Calculated properties

| formula | space group | theory | average volume per atom [A^3/atom] | measured |
|---|---|---|---|---|
| Ba2Mg(PO4)2 | P21/c, monoclinic | r2SCAN | 14.7 | volume 14.52 Å³/atom (293 K, diffraction) |